Mg2Ga2S5 in P-3m1 | r2SCAN+rVV10 | highest lattice vibrational frequency 473 1/cm | centroid of the phonon DOS 235 1/cm | Debye temperature from the first moment of the phonon density of states 450 K | largest gap in the vibrational density of states (VDOS) 33 1/cm | energy of zero-point lattice vibrations 43.6 meV/atom | constant-volume specific heat capacity at 298 K 0.571 J/(g K)
BiInTeO6 in P-31c | r2SCAN | root-mean-square displacement of Bi along one axis at 0 K 0.032 Å | root-mean-square displacement of In along one axis at 0 K 0.035 Å | root-mean-square displacement of Te along one axis at 0 K 0.029 Å | root-mean-square displacement of O along one axis at 0 K 0.057 Å
KZnAs in P63/mmc | r2SCAN+rVV10 | constant-volume specific heat capacity at 298 K 0.399 J/(g K)
KIO2F2 in Pca21 | r2SCAN | electronic dielectric constant 2.58 | ionic contribution to the dielectric constant 3.62 | optical index n 1.61 | birefringence δ 0.061 | below-gap reflectance 0.054 | electronic polarisability 8.64 Å³ per formula unit [experiment: refractive index = 1.554 (at 1064 nm, least principal value)]
InGeNbO6 in P4_2nm | r2SCAN | rms thermal displacement of O atoms parallel to c at 298 K 0.067 Å | O RMS displacement ⊥ c at 298 K 0.075 Å
Ca3Pb in Pm-3m, electrons | r2SCAN with spin–orbit coupling (remark: The undoped crystal's own electrons and holes change the coefficient by 10 μV/K or more up to 10²⁰ per cm³ at 300 K, up to 10²⁰ at 600 K and up to 10²⁰ at 900 K, and the second set's often at heavier doping and lower temperature too. Those values hang on the overlap, and on giving electrons and holes the same relaxation time. r2SCAN can close a real gap. HSE06 gives these bands no gap) | Seebeck coefficient (1e+18 cm⁻³ doping, 900 K) -35 μV/K | Seebeck coefficient (1e+19 cm⁻³ doping, 900 K) -36 μV/K | Seebeck coefficient (1e+20 cm⁻³ doping, 900 K) -43 μV/K | Seebeck coefficient (1e+21 cm⁻³ doping, 900 K) -60 μV/K
Ca3Al2As4 in C2/c, T = 600 K | r2SCAN | phonon frequency below which 50% of the heat is carried for a grain size of 100 nm 53 1/cm | phonon frequency below which 90% of the heat is carried for a grain size of 100 nm 178 1/cm
CaBi2O4 in Imma | r2SCAN with spin–orbit coupling | undoped Seebeck coefficient at 900 K in the density-of-states scattering model -324 μV/K
chalcopyrite ZnSnAs2, hole carriers | HSE06 with spin–orbit coupling | (S²σ/τ)_max at T = 300 K subject to abs(S) ≥ 100 μV/K 5.5 ×10¹⁰ W/(m K² s) | (S²σ/τ)_max at T = 600 K subject to abs(S) ≥ 100 μV/K 25 ×10¹⁰ W/(m K² s) | (S²σ/τ)_max at T = 900 K subject to abs(S) ≥ 100 μV/K 55 ×10¹⁰ W/(m K² s)
Sr3YRhO6 in R-3c, Sr 3d5/2 level | HSE06 | electron binding energy with the valence band edge E_v taken as zero 130.37 eV
Nd2AlO3N in I4mm, T = 300 K | r2SCAN | 100 × F_cubic/F_harmonic at classical thermal displacements 11 | Γ_4ph as a percentage of Γ_total for heat-carrying phonons 8 | wave-like tunneling share of κ_L in percent 4
MnZrF6 in R-3 | r2SCAN+U | rms thermal displacement of Mn atoms parallel to c at 298 K 0.098 Å | Mn RMS displacement ⊥ c at 298 K 0.104 Å | rms thermal displacement of Zr atoms parallel to c at 298 K 0.092 Å | Zr RMS displacement ⊥ c at 298 K 0.098 Å | rms thermal displacement of F atoms parallel to c at 298 K 0.160 Å | F RMS displacement ⊥ c at 298 K 0.155 Å
Ba3Al2P4 in C2/c, electron carriers | r2SCAN with spin–orbit coupling | Seebeck coefficient (1e+18 cm⁻³ doping, 900 K) -695 μV/K | Seebeck coefficient (1e+19 cm⁻³ doping, 900 K) -499 μV/K | Seebeck coefficient (1e+20 cm⁻³ doping, 900 K) -302 μV/K | Seebeck coefficient (1e+21 cm⁻³ doping, 900 K) -116 μV/K
Ba2SnSbAs in P2_1/m | r2SCAN with spin–orbit coupling (remark: The undoped crystal's own electrons and holes change the coefficient by 10 μV/K or more up to 10¹⁹ per cm³ at 300 K, up to 10²⁰ at 600 K and up to 10²⁰ at 900 K, and the second set's often at heavier doping and lower temperature too. Those values, of which some even have their sign reversed, hang on the gap, and on giving electrons and holes the same relaxation time. r2SCAN usually makes a gap too narrow. HSE06 gives these bands a gap of 0.28 eV) | S_undoped(300 K) -131 μV/K | S_undoped(600 K) -107 μV/K | S_undoped(900 K) -105 μV/K
Ba2VN3 in Cmce, at 300 K | r2SCAN | median speed of heat-carrying phonons along the highest-κ direction 2.2 km s⁻¹ | median relaxation time τ of the heat carriers in the direction of maximum thermal conductivity 1.6 ps
CrSnMoO6 in P4_2nm, T = 600 K | r2SCAN+U | 100 × F_cubic/F_harmonic at classical thermal displacements 19 | Γ_4ph as a percentage of Γ_total for heat-carrying phonons 5 | wave-like tunneling share of κ_L in percent 6
Al2TeSe2 in I4_1md | r2SCAN | ordinary refractive index 2.361 | refractive index for light polarized along the c axis 2.299
Ca2ZnN2 in I4/mmm | r2SCAN | rms thermal displacement of Ca atoms parallel to c at 298 K 0.078 Å | Ca RMS displacement ⊥ c at 298 K 0.080 Å | rms thermal displacement of Zn atoms parallel to c at 298 K 0.070 Å | Zn RMS displacement ⊥ c at 298 K 0.091 Å | rms thermal displacement of N atoms parallel to c at 298 K 0.077 Å | N RMS displacement ⊥ c at 298 K 0.089 Å
C15 YFe2 in Fd-3m | r2SCAN (remark: without LO-TO splitting) | ω_max(Γ) 196 1/cm
RbHoS2 in R-3m | r2SCAN+rVV10 | average vibrational frequency of the rubidium atoms 86 1/cm | average vibrational frequency of the holmium atoms 107 1/cm | average vibrational frequency of the sulfur atoms 225 1/cm
gamma-SeO2 in Pmc21 | r2SCAN | powder SHG coefficient 5.57 pm/V | largest nonlinear optical coefficient d with fundamental and second harmonic polarised in the same direction 8.70 pm/V | Miller δ 0.211 pm/V
CdZnSn2Sb4 in I-4 | r2SCAN+rVV10 | centroid of the phonon DOS 121 1/cm | Debye temperature from the first moment of the phonon density of states 232 K | largest gap in the vibrational density of states (VDOS) 0 1/cm | energy of zero-point lattice vibrations 22.5 meV/atom | constant-volume specific heat capacity at 298 K 0.214 J/(g K)
monoclinic HfO2 | r2SCAN (remark: without LO-TO splitting) | ω_max(Γ) 770 1/cm [experiment: highest zone-centre phonon = 773 cm⁻¹ (Raman scattering)]
Gd3MnGaS7 in P6_3, T = 300 K | r2SCAN | median free path ℓ of the phonons that carry heat 44 nm | median v_g of heat-carrying phonons 2.3 km s⁻¹ | median lifetime of heat-carrying phonons 16 ps